Calculated properties

We ran r2SCAN on Sc₂SeTe in R-3m and found that its density of states within about 0.2 eV of the Fermi energy is 0.560 states/eV per atom, its mean magnitude of the group velocity on the Fermi surface is 3.291 10⁵ m/s, its unscreened plasma energy averaged over polarisation directions is 2.987 eV, its ħω_p,ab is 3.447 eV, its free-carrier plasma energy in the c direction is 1.733 eV and its orientationally averaged ρλ figure of merit is 22.24 10⁻¹⁶ Ω m².
When Ta₃RuCd₂ in P4/mmm is calculated with r2SCAN, the density of states within about 0.2 eV of the Fermi energy is 0.798 states/eV per atom.
When Al4Sn2TeS in I-4 is calculated with PET-MAD-S 1.6 (machine-learned potential), the average volume per atom is 27.3 Å3/atom.
We ran WC on CsIn₂ in Imma and found that its density of states within about 0.2 eV of the Fermi energy is 0.802 states/eV per atom.
We ran SevenNet-l3i5 (machine-learned potential) on MgAs₂O₆ in P-31m and found that its bulk modulus B0 is 133 GPa.
When Li₂BaTiO₄ in I-42m (+1.5% uniaxial strain along [001], other dimensions held) is calculated with v2-sregTM, the computed band gap is 4.48 eV.
We ran r2SCAN on Al₄NP₂As in Pmm2 (+0.5% uniaxial strain along [001]) (remark: doubtful) and found that its average electronic part of the relative permittivity is 7.671 and its orientationally averaged refractive index in the long-wavelength limit is 2.770.
When Ag₂InAlTe₄ in I-4 is calculated with HSE06, the conduction-band effective mass is 0.12 mₑ.
We ran r2SCAN on Rb₂HgGeSe₄ in I-42m (-1.5% biaxial strain in the (100) plane) and found that its total (electronic + ionic) dielectric constant is 9.5.
When Li₂Ga₂S₃Se in C2 is calculated with r2SCAN, the hole effective mass (harmonic mean over directions) is 0.607 mₑ.
When wurtzite zinc telluride is calculated with SOGGA, the computed band gap is 1.35 eV. In the lab, ZnTe (P63mc) shows a band gap of 2.3 eV (nanostructure, micro-photoluminescence of single nanowires at room temperature).
We ran PBEsol on ScZrPSe in R3m and found that its Debye temperature (elastic) is 417.0 K.
We ran PBEsol on CuPdAs in F-43m and found that its ΔHf is -0.09 eV atom⁻¹.
When GaAsSSe₃ in P1 is calculated with LDA (remark: doubtful: it relaxed to a cell whose proportions differ from the given one's by over 8%), the computed band gap is 0.44 eV.
We ran PBEsol on MoTi₃CN in Amm2 and found that its average volume per atom is 12.3 Å3/atom.
When Cd2Hg2SeSTe2 in Pm is calculated with BEEF-vdW, the average volume per atom is 33.4 Å3/atom.
We ran HSE06 on Ba₃Al₂MoO₉ in P-3m1 and found that its average volume per atom is 12.3 Å3/atom.
When InB5P6 in R3 is calculated with PET-OMat-S (machine-learned potential), the average volume per atom is 13.7 Å3/atom.
We ran HSE06 on RbCaSbCl6 in P312 and found that its lowest ω_opt(Γ) (< 0 if imaginary) is 34.74 1/cm.
When AgCuCdSnSeS3 in P1 is calculated with sX-LDA (remark: doubtful: it includes the strain energy of another functional's geometry), the formation energy referenced to the I-4 phases of AgCuCdSnSe₄ and AgCuCdSnS₄ is 2.130 meV/atom.
We ran PBEsol on PtRhSi in F-43m and found that its electrical resistivity at 300 K is 3.3 μΩ-cm.
We ran HSE06 on V (vanadium) in Fddd and found that its average volume per atom is 13.3 Å3/atom. As measured, V (Im-3m) has a volume of 13.89 Å³/atom (diffraction).
We ran r2SCAN on MgHg2S3 in Cmc21 and found that its hole effective mass (harmonic mean over directions) is 0.397 mₑ.
We ran r2SCAN+D4 on TeSe3O8 in Ama2 (remark: doubtful) and found that its hole effective mass (harmonic mean over directions) is 1.463 mₑ.
When CuAl₃As₂Se₂ in P-4m2 is calculated with HSE06, the conduction-band effective mass is 0.23 mₑ.
We ran r2SCAN on BaSrZnMoO₆ in F-43m and found that its computed direct band gap is 2.708 eV.
When Rb₂PbI₄ in C2/m is calculated with MACE-MPA-0 (machine-learned potential), the ΔHf is -1.28 eV atom⁻¹.
When Hg₂Mg₄S₃Se₃ in P3m1 is calculated with SOGGA, the single-crystal elastic constant C13 is 38.80 GPa, the single-crystal elastic constant C33 is 79.95 GPa, the single-crystal elastic constant C44 is 13.02 GPa, the Poisson's ratio (Hill) is 0.373, the longitudinal sound speed in the polycrystalline material is 4.023 km s⁻¹ and the transverse elastic wave velocity in the polycrystal is 1.811 km s⁻¹.
We ran LC-ωPBE on TiBr₂ (titanium dibromide) in R3m and found that its computed direct band gap is 4.018 eV.
We ran SevenNet-0 (machine-learned potential) on L12 Ni₃Pd and found that its lowest ω_opt(Γ) (< 0 if imaginary) is 148.9 1/cm.
We ran optB86b-vdW on MoSi2-type Zr₂Pd and found that its average volume per atom is 19.7 Å3/atom. In the lab, it shows a volume of 19.87 Å³/atom (diffraction).
When ZrNbAlC in P-6m2 is calculated with r2SCAN, the average volume per atom is 15.8 Å3/atom.